Computed values

| formula | symmetry | case | theory | remark | result | measured |
|---|---|---|---|---|---|---|
| Ti2Cr2AlN3 | P63mc | -4.5% biaxial strain in the (0001) plane | DFT (PBE) | - | density of states within about 0.4 eV of the Fermi level 0.601 states/eV per atom; energy relative to the unstrained cell 60.70 meV/atom; mean in-plane stress, positive in tension -20.05 GPa | - |
| MnFe2CoNi8 | Pmm2 | - | WC | - | magnetic moment 1.3 μB per atom | - |
| monoclinic HfSi₃O₈ | P2/m | - | RPBE | doubtful: it includes the strain energy of another functional's geometry | formation energy -2.4 eV per atom | - |
| GeSi4C5 | R3m | - | DFT (PBE) | - | density 3.737 g/cm³; mean distance to the nearest neighbour 1.907 Å; lattice constant a 3.131 Å; lattice constant c 38.47 Å; mean distance from the Ge site to its 4 nearest neighbours 1.961 Å | - |
| rhombohedral ordered Ga₀.₅Al₀.₅P | R3m | on the lattice of GaAlAs2 | DFT (PBEsol) | - | bulk modulus 46 GPa | - |
| hexagonal WRuCN | P6₃mc | - | r2SCAN meta-GGA | - | volume 11 Å³ per atom | - |
| hexagonal diamond silicon | - | -1% uniaxial strain along [1-100] | SCC-DFTB (tight binding) | without LO-TO splitting | highest zone-center phonon 510 cm⁻¹ | unstrained Si (4-layer polytype, P63/mmc): highest zone-centre phonon = 516 cm⁻¹ (powder, Raman at room temperature) |
| NbMo3N4 | P-6m2 | -0.5% biaxial strain in the (0001) plane | r2SCAN meta-GGA | doubtful: the average over energy may be far from the value at the Fermi level itself, and can even change the other way | density of states within about 0.4 eV of the Fermi level 0.439 states/eV per atom | - |
| CePdGa6 | P4/mmm | - | MACE-MPA-0 (machine-learned potential) | - | formation energy -0.5 eV per atom | - |
| CrFe3 | R-3m | - | DFT (PBE) | not the ground state | volume 11 Å³ per atom | - |
| tetragonal ZnCaO₂ | P-4m2 | - | SevenNet-l3i5 (machine-learned potential) | - | bulk modulus 90 GPa | - |
| trigonal Ga₄Te₂SeS | P3m1 | -2.4% uniaxial strain along [11-20] | PBE+D3(BJ) | - | volume 26 Å³ per atom | - |
| chalcopyrite-type zinc tin antimonide | - | at 1 GPa | SCAN | - | volume 31 Å³ per atom | - |
| cubic strontium titanium oxide | - | -1.5% uniaxial strain along [001], other dimensions held | rigid-ion Morse (force field) | - | lowest optical phonon at the zone centre (negative if imaginary) 174.9 cm⁻¹ | - |
| tetragonal BiBa₄Sb | I4mm | - | DFT (PBE) | - | density of states within about 0.2 eV of the Fermi level 0.628 states/eV per atom | - |
| CsCl-type PdCu | - | +2% biaxial strain in the (001) plane, other dimensions held | MEAM (force field) | without LO-TO splitting | highest zone-center phonon 158 cm⁻¹ | - |